First-principles data

MACE-MPA-0 (machine-learned potential) gives beta-quartz SiO₂ (-1% biaxial strain in the (10-10) plane) a volume of 13.8 Å³/atom. In the lab, unstrained SiO2 (P6222) shows a volume of 13.23 Å³/atom (diffraction).
GGA-PBEsol predicts that HfGeTi₂O₈ [P422] has a volume of 9.8 Å³/atom.
r²SCAN gives LaYScAlO₆ [R3] (+2.4% biaxial strain in the (10-10) plane, other dimensions held) (remark: doubtful) a mean electron effective mass of 3.99 m_e.
PET-OMat-S (machine-learned potential) predicts that SnSi4C3Ge2 [R3m] (at 4.5 GPa) has a volume of 15.0 Å³/atom.
GGA-PBEsol gives CdMgTe2 [R3m] a volume of 33.8 Å³/atom.
GW (G0W0 from PBE) gives Ga₄TeSeS₂ [P3m1] a theoretical smallest direct gap of 1.293 eV.
r²SCAN gives Mn₂SSe [R3̄m] (spins ferromagnetic) a net magnetic moment of 2.45 μB/atom.
DFT-LDA gives a sheet of W2S3Se (remark: doubtful) an ionization energy of 5.58 eV.
GGA-PBE predicts that ScGe₂SbTe₅ [P3m1] (-1% biaxial strain in the (0001) plane) has a theoretical smallest direct gap of 0.426 eV.
PET-OMAD-S (machine-learned potential) predicts that Li₆MgCl₈ [Fm3̄m] (-2.25% biaxial strain in the (110) plane) has an energy relative to the unstrained cell of 3.569 meV/atom and a mean in-plane stress, positive in tension of -1.519 GPa.
optB88-vdW gives BaB₂ZrO₆ [R3̄] (-1% biaxial strain in the (0001) plane) a mean electron effective mass of 1.61 m_e.
PET-OMAD-S (machine-learned potential) predicts that MgGeAs2 [I-42d] has a volume of 24.6 Å³/atom.